ordered Si0.5Ge0.5 [No. 187], (0001) in-plane biaxial strain of +0.5% | Tersoff (force field) | volume per atom: 21.4 A^3/atom
FrKBr2 [No. 166] | PBEsol | Γ-point frequency of the computational cell's topmost phonon branch: 113.8 1/cm
wurtzite beryllia | r²SCAN | volume per atom: 6.9 A^3/atom [measured: volume 6.90 Å³/atom (diffraction)]
Y3In3Bi2O14 [No. 5] | r²SCAN (remark: doubtful: the cell and its end members may not have kept one structure) | energy of mixing ΔE_mix (reference states: Y3BiO7 and In3BiO7, both in space group Cmcm): 9.273 meV atom⁻¹
ordered BeZnTe0.5Se1.5 [No. 5] | HLE16 | CBM effective mass: 0.24 mₑ
RaZrO3 [Pm-3m] | PBEsol | Γ-point frequency of the computational cell's topmost phonon branch: 762.6 1/cm
ZrAgZn2 [F-43m] | r²SCAN | electrical resistivity at 300 K: 25.5 μΩ cm
ZrTaSi [No. 189], lattice fixed to that of ZrMoSi | r²SCAN (remark: doubtful) | e-ph resistivity at 300 K (I ∥ ab): 580.6 μΩ cm | phonon contribution to the c-axis resistivity at 300 K: 284.6 μΩ cm | electron-phonon coupling strength λ: 3.140 | electron MFP at 300 K: 0.748 nm
matlockite-type BaFCl, [001], [110] shear strain component = +3.6% | r2SCAN+D4 | calculated Eg (direct): 5.891 eV
ZnInGaTe4 [I-4] | r2SCAN+D3(BJ) | volume per atom: 31.6 A^3/atom
SnSi6C [Pm] | PBEsol | bulk modulus: 95 GPa
GaB2N2As [No. 156] | LAK | calculated electronic band gap: 0.00 eV